DFT results

trigonal TeP2O6F2 (space group P-3) (biaxially strained by +1% in the (0001) plane) was studied in r2SCANh, where its computed lowest direct bandgap equals 4.942 eV.

tetragonal MgZn4S3Te2 (space group I-4m2) was studied in vdW-DF3-opt1, where its computed lowest direct bandgap equals 1.247 eV.

Within GW (G0W0 from HSE06), TeO3 (space group R-3c) (-1.6% uniaxial strain along [0001]) is found to have a computed lowest direct bandgap of 4.061 eV.

Within HSE06, monoclinic Cd2Ge2P3Sb (space group C2) is found to have a computed lowest direct bandgap of 1.053 eV.

InGaSSe2 (space group Cc) (-0.5% biaxial strain in the (010) plane) was studied in vdW-DF, where its computed lowest direct bandgap equals 0.835 eV.

trigonal Sr3Ag2Mg2P4 (space group P-3m1) (biaxially strained by -1% in the (10-10) plane) was studied in CAM-B3LYP, where its computed lowest direct bandgap equals 3.867 eV, its E(ε) − E(0) equals 2.136 meV per atom and its average in-plane stress (σxx + σyy)/2 (tensile > 0) equals -1.291 GPa.

tetragonal BaCa3S4 (space group P4/mmm) (under an applied pressure of 2 GPa) was studied in DSH, where its computed lowest direct bandgap equals 3.908 eV.

monoclinic Ti2S3Se (space group Pm) was studied in HSE06 (remark: doubtful), where its computed lowest direct bandgap equals 0.467 eV.

tetragonal NaLiS (space group P42/mmc) was studied in SCAN+rVV10, where its computed lowest direct bandgap equals 3.756 eV.

Within r2SCAN+D4, rhombohedral Mg2In3GaO8 (space group R-3m) (using the Cd2In3GaO8 cell parameters) is found to have a computed lowest direct bandgap of 2.249 eV.

tetragonal Mg2Zn2SeTe3 (space group P-4m2) was studied in r2SCANh, where its computed lowest direct bandgap equals 2.706 eV.

Within ωB97X, polar orthorhombic ZrO2 (shear strain of +3.6% between the [001] and [010] directions) is found to have a computed lowest direct bandgap of 10.88 eV. Experiment gives unstrained ZrO2 (monoclinic, P21/c) a smallest direct gap of 5.3 eV (electron energy loss spectroscopy).

rhombohedral In2Ga3P3As2 (space group R3m) was studied in HSE06, where its computed lowest direct bandgap equals 0.958 eV.

rhombohedral In3Ga5P2As6 (space group R3m) was studied in CAM-B3LYP, where its computed lowest direct bandgap equals 2.941 eV.

Within LDA, stannite Cu2ZnSnS4 (uniaxial [100] strain of -1.5%) (remark: doubtful: the gap is so narrow that the bands may be crossed or inverted) is found to have a computed lowest direct bandgap of 0.058 eV.

cubic RbCs2P (space group Fm-3m) was studied in HSE06, where its computed lowest direct bandgap equals 1.725 eV.

Within PBEsol, monoclinic MgPb3S4 (space group C2/m) is found to have a computed lowest direct bandgap of 1.044 eV.

orthorhombic Al2ZrO5 (space group Cmcm) (biaxially strained by +0.5% in the (001) plane) was studied in evGW0@r2SCAN, where its computed lowest direct bandgap equals 7.407 eV.

rhombohedral YLuO3 (space group R32) (using the YScO3 cell parameters) was studied in DD-RSH-CAM, where its computed lowest direct bandgap equals 7.808 eV.

Within TASK, trigonal RbLaSnBr6 (space group P312) is found to have a computed lowest direct bandgap of 3.972 eV.

Within r2SCAN0, Si (space group P21/m) (at 4 GPa) is found to have a computed lowest direct bandgap of 1.540 eV. In the lab, Si (Fd-3m) at ambient pressure shows a smallest direct gap of 3.4 eV (300 K).

GaAl2As3 (space group C2221) was studied in PBEsol, where its computed lowest direct bandgap equals 1.345 eV.

Within HSE06, trigonal NaScS2O8 (space group P-3m1) is found to have a computed lowest direct bandgap of 6.136 eV.

rhombohedral ScInSb2S6 (space group R3m) (biaxially strained by -3% in the (0001) plane) was studied in GW (G0W0 from PBEsol), where its computed lowest direct bandgap equals 1.261 eV.